Computed values

At the PBEsol+D3(BJ) level, tetragonal KAlTe<sub>2</sub> (space group I4/mcm, no. 140) shows a theoretical band gap of 1.6 eV. At the HSE06@PBE level, a (11-20)-oriented surface of rhombohedral ordered LiTa<sub>0.5</sub>Nb<sub>0.5</sub>O<sub>3</sub> (space group R-3, no. 148) (5.2 Å thick film) (remark: doubtful: the cells may differ in a second way, such as a distortion that only some of them made, so their differences needn't come from the stated change) shows a theoretical band gap of 5.4 eV. According to LDA, orthorhombic Mo<sub>2</sub>CSi (space group Pmn2<sub>1</sub>, no. 31) has a theoretical band gap of 0.0 eV. According to r2SCAN, orthorhombic SnHfGeSiO<sub>8</sub> (space group Imm2, no. 44) has a theoretical band gap of 2.7 eV. According to PBE0@PBE, a (11-20)-oriented surface of CuPt-ordered GaP<sub>0.5</sub>As<sub>0.5</sub> (8.0 Å thick film) has a theoretical band gap of 2.5 eV. Experimentally, bulk GaP0.5As0.5 (alloy, F-43m) has a band gap of 2.05 eV. According to PBE0, zinc-blende AlP (space group F-43m) has a theoretical band gap of 3.1 eV. When AlP (F-43m) is measured, the band gap is 2.49 eV (300 K, indirect). According to PBE+D3(BJ), an atomically thin sheet of monoclinic WMo<sub>2</sub>S<sub>6</sub> (space group Cm, no. 8) (layer count 2) has a theoretical band gap of 1.2 eV. According to TPSS, a (110)-oriented surface of tetragonal AlScGaN<sub>3</sub> (space group I4mm, no. 107) (8.6 Å thick film) has a theoretical band gap of 1.7 eV. At the r2SCAN level, a (100)-oriented slab of TiO<sub>2</sub> (thickness ≈ 9 Å, S substituted for the outermost O) shows a theoretical band gap of 0.3 eV. At the HSE06 level, a (100)-oriented surface of marcasite-type RuSb<sub>2</sub> (9.0 Å thick film) shows a theoretical band gap of 0.0 eV. In experiments on bulk RuSb2 (orthorhombic marcasite-type, Pnnm), the band gap is 0.29 eV (single crystal, electrical resistivity). According to rev-vdW-DF2, tetragonal RuPd<sub>4</sub>AlI<sub>2</sub> (space group I4/mmm, no. 139) has a theoretical band gap of 0.0 eV. According to PBEsol, a (11-20)-oriented surface of wurtzite GaP (space group P6<sub>3</sub>mc, no. 186) (9.7 Å thick film) has a theoretical band gap of 1.5 eV. Measurements on GaP (P63mc) find a band gap of 2.19 eV (nanostructure, film, 10 K, photoluminescence excitation). At the PBE0@PBE level, a sheet of NaGeI3 (space group P21/m) (2 layers) shows a theoretical band gap of 4.1 eV. At the PBEsol level, orthorhombic Fe<sub>2</sub>PdPtNi<sub>4</sub> (space group Pmm2, no. 25) shows a theoretical band gap of 0.0 eV. According to PBE, triclinic ordered Hf<sub>0.75</sub>Zr<sub>0.25</sub>S<sub>2</sub> (space group P1, no. 1) has a theoretical band gap of 1.0 eV. At the rev-vdW-DF2 level, a (110)-oriented surface of tetragonal ordered Hf<sub>0.5</sub>Ti<sub>0.5</sub>N (space group P4/mmm, no. 123) (6.6 Å thick film) shows a theoretical band gap of 0.0 eV.